W-Ni-Au compound WNi2Au (P4/mmm), using the WNi2Cu cell parameters | HSE12+SOC | computed band gap 0.0 eV
Sb2B3P4As (R3m) | PBEsol | energy of formation 0.1 eV per atom
ScCuPb (F-43m) | r2SCAN | density of states within about 0.2 eV of the Fermi level 0.145 states/eV per atom
tantalum vanadium nitride (TaVN) (P-3m1) | OFR2 | computed band gap 0.0 eV
barium rhodium niobium oxide (Ba2RhNbO6) (Fm-3m) | HSE06 | computed smallest direct gap 2.873 eV
Zr-Ti-W compound ZrTiW4 (F-43m) | HISS | computed band gap 0.0 eV
W-Ir-Cu compound W2IrCu (I4/mmm) | PBEsol | density of states within about 0.2 eV of the Fermi level 1.070 states/eV per atom | mean Fermi velocity 3.219 10⁵ m/s | shear modulus (Hill average) 86.75 GPa | Young's modulus (Hill average) 237.3 GPa | elastic constant C11 343.5 GPa | elastic constant C12 318.2 GPa
CsAg2I3 (Immm) | r²SCAN+D3(BJ)-ATM+SOC | volume 38 Å³ per atom [measured: CsAg2I3 (Pnma): volume = 39.52 Å³/atom (diffraction)]
magnesium zinc oxide (MgZn2O3) (I-4m2), at p = 5 GPa | PBEsol | volume 11 Å³ per atom
zinc cadmium indium sulfide (Zn3Cd2In2S8) (F222), biaxial ε∥ = -1.2%, (001) plane | PET-OMat-S+D3(BJ) (machine-learned potential) | lowest optical phonon at the zone centre (negative if imaginary) 39.98 cm⁻¹
V-W-Ta-Ru compound VWTaRu (F-43m) | HSE06 | density of states within about 0.2 eV of the Fermi level 0.378 states/eV per atom
Pt-Pd-Li-Ni compound Pt4Pd6LiNi (I4/mmm) | AM05 | net moment 0.2 μB per atom
tantalum niobium selenide (TaNb3Se8) (R3m) | vdW-DF3-opt2 | density of states within about 0.4 eV of the Fermi level 0.706 states/eV per atom
stannite Cu2CdSnS4 (I-42m), at 3 GPa | PBEsol | lowest optical phonon at the zone centre (negative if imaginary) 53.02 cm⁻¹
MoWTi2Si4 (Pmm2) | optB88-vdW | density of states within about 0.2 eV of the Fermi level 0.474 states/eV per atom
TiTaCSi (Pmm2) | PET-MAD-S 1.6 (machine-learned potential) | lowest optical phonon at the zone centre (negative if imaginary) 96.17 cm⁻¹
beta-beryllia | MS0 | computed smallest direct gap 8.265 eV [measured: BeO (wurtzite, P63mc): band gap = 10.6 eV]
otavite (cadmium carbonate), at p = 4.5 GPa | M08-HX | computed smallest direct gap 9.017 eV
InGa3Te3S (P3m1), (0001) plane strained biaxially by +2%, remaining dimensions unchanged | rVV10 | lowest optical phonon at the zone centre (negative if imaginary) 15.57 cm⁻¹
copper tantalum telluride (Cu3TaTe4) (P-43m) | r2SCAN | lowest optical phonon at the zone centre (negative if imaginary) 65.08 cm⁻¹ | mean lattice thermal conductivity at 300 K 4.513 W/(m K) | mean lattice thermal conductivity at 300 K with a single isotope of each element 4.569 W/(m K)
ZrMo3C2N2 (Pmmm) | PET-OMAD-S (machine-learned potential) | volume 10 Å³ per atom
Ca-Cu-In compound Ca2Cu2In (Immm), using the Ba2Cu2In cell parameters | HSE06 | computed band gap 0.0 eV
SiSSe (C2/m), at p = 1 GPa | rVV10 (remark: without LO-TO splitting) | top optical phonon 544 cm⁻¹
Pb3MgSe2Te2 (R3m), (10-10) plane strained biaxially by +2%, remaining dimensions unchanged | PBEsol (remark: without LO-TO splitting) | top optical phonon 202 cm⁻¹